VInO2Se2 [P-6m2, hexagonal] | PBE+D3(BJ) | calculated Eg 0.00 eV
Sn3Sb4 [I-43d, cubic], external pressure of 20 GPa | r²SCAN | electronic DOS in a window of about ±0.4 eV centered on the Fermi energy 0.492 states/eV per atom
gallium phosphide (GaP) [P63mc, hexagonal], in the unit cell of GaAs | LDA | calculated Eg 0.82 eV [experiment: GaP (P63mc): band gap 2.19 eV (nanostructure, film, 10 K, photoluminescence excitation)]
Al2Ni [P21/m, monoclinic], sheared by +2.25% between the [100] and [010] axes | revPBE | electronic DOS in a window of about ±0.2 eV centered on the Fermi energy 0.465 states/eV per atom | elastic strain energy 0.674 meV atom⁻¹ | shear stress τ 0.680 GPa
In2SeS, sheet, -1.2% biaxial strain in its plane | GGA-PBE (remark: doubtful) | electron affinity χ 4.80 eV
HgAgNaO2 [I4mm, tetragonal] | GGA-PBEsol | formation energy -0.59 eV atom⁻¹
ScPb2NbO6 [P4/mmm] | HSE | calculated minimum direct band gap 2.403 eV [experiment: ScPb2NbO6 (alloy, Pm-3m): band gap 3.2 eV (optical absorption edge)]
ordered Ba0.5Sr0.5TiO3 [Imm2, orthorhombic], +1.2% [100] uniaxial strain | GGA-PBEsol | average volume per atom 12.4 Å³/atom
zeta-phase Ta4C3 | PBE+D3(BJ) | calculated Eg 0.00 eV
SiGe [I-4m2], on the lattice of SiSn | WC | electronic DOS in a window of about ±0.2 eV centered on the Fermi energy 0.463 states/eV per atom
AuCaAs [P63/mmc, hexagonal], biaxially strained by +1% in the (10-10) plane | GGA-PBEsol | c 7.938 angstrom | density 7.810 g/cm³ | mean nearest-neighbour distance 2.753 angstrom | shortest bond length from Au to its first coordination sphere 2.534 angstrom | longest Au–X distance (X = first-shell neighbor) 2.538 angstrom | perpendicular strain ε⊥ along the (10-10) normal -0.675 % [experiment: unstrained AuCaAs (hexagonal, P63/mmc): a = 4.378, c = 7.939 Å (powder XRD)]
Ti4C3 [R-3m, rhombohedral], biaxially strained by +3% in the (10-10) plane | PET-OMAD-S (machine-learned potential) | average volume per atom 12.7 Å³/atom
MoTiGe2 [P-6m2, hexagonal], biaxially strained by +1.6% in the (0001) plane | SevenNet-l3i5 (machine-learned potential) | average volume per atom 16.5 Å³/atom
TaNbN2 [Pmm2] | GGA-PBE | a-axis length 2.891 angstrom | cell length b 2.957 angstrom | c 5.120 angstrom | density 11.45 g/cm³ | mean nearest-neighbour distance 2.228 angstrom | shortest bond length from Nb to its first coordination sphere 2.242 angstrom
YMg2PO6 [Cc, monoclinic] | GGA-PBE | density 3.781 g/cm³ | mean nearest-neighbour distance 1.822 angstrom | a-axis length 10.89 angstrom | cell length b 8.030 angstrom | c 5.707 angstrom | lattice angle β of the conventional cell 111.4 °
ScIn2Sb2As [P-6m2] | TPSS (remark: doubtful) | electronic DOS in a window of about ±0.2 eV centered on the Fermi energy 0.071 states/eV per atom
InAuTe2 [P3m1, trigonal] | GGA-PBE | electronic DOS in a window of about ±0.2 eV centered on the Fermi energy 0.227 states/eV per atom
AgCu2Al [Imm2] | EAM (force field) (remark: without LO-TO splitting) | highest-frequency Γ mode without LO–TO splitting 275 cm-1
CuO [P42/mmc], +3% biaxial strain in the (001) plane | r²SCAN | calculated Eg 0.00 eV
Al3PAsSb [P3m1, trigonal] | r²SCAN | average volume per atom 24.1 Å³/atom
AlIn2ScO6 [R3, rhombohedral] | HSE | calculated Eg 4.53 eV
SnHfTe2Se2, 2D sheet | HSE | calculated Eg 0.00 eV
antifluorite sodium selenide [Fm-3m, cubic] | SevenNet-l3i5 (machine-learned potential) | average volume per atom 26.7 Å³/atom [experiment: volume 26.31 Å³/atom (diffraction)]
boron arsenate (BAsO4) [P3121, trigonal], in the unit cell of BPO4 | HSE06@PBE | calculated Eg 6.75 eV
ordered Na0.5Li0.5BiO3 [R3, rhombohedral] | MACE-MPA-0 (machine-learned potential) | elastic stiffness coefficient c44 56.44 GPa | νH 0.261 | longitudinal sound velocity vl (polycrystalline) 4.708 km s⁻¹ | S-wave velocity of the polycrystalline material 2.677 km s⁻¹ | Debye temperature from elastic constants 376.2 K
PbPdAu2O4 [I-4m2, tetragonal] | GGA-PBEsol | average volume per atom 13.9 Å³/atom
SnGeO3 [C2/m, monoclinic] | PBE0@PBE | calculated Eg 1.90 eV
ordered W0.5Mo0.5S2, 2D sheet, in-plane uniaxial ε = +1.5%, ⊥ shortest lattice translation, other dimensions kept constant | HSE06@PBE | calculated minimum direct band gap 2.322 eV
α-SnO [P4/nmm], -2.25% biaxial strain in the (001) plane | PBE+D3(BJ) | perpendicular strain ε⊥ along the (001) normal 1.327 %
YIn2BN4 [Cm], at 6 GPa | MACE-MPA-0 (machine-learned potential) | average volume per atom 12.1 Å³/atom
WO3 [Pm-3m], +1.5% biaxial strain in the (001) plane | GGA-PBE | elastic strain energy 11.84 meV atom⁻¹ | mean biaxial stress (tension positive) 8.872 GPa
ZrSSe [P3m1, trigonal] | PBE+D3(BJ) | average volume per atom 23.1 Å³/atom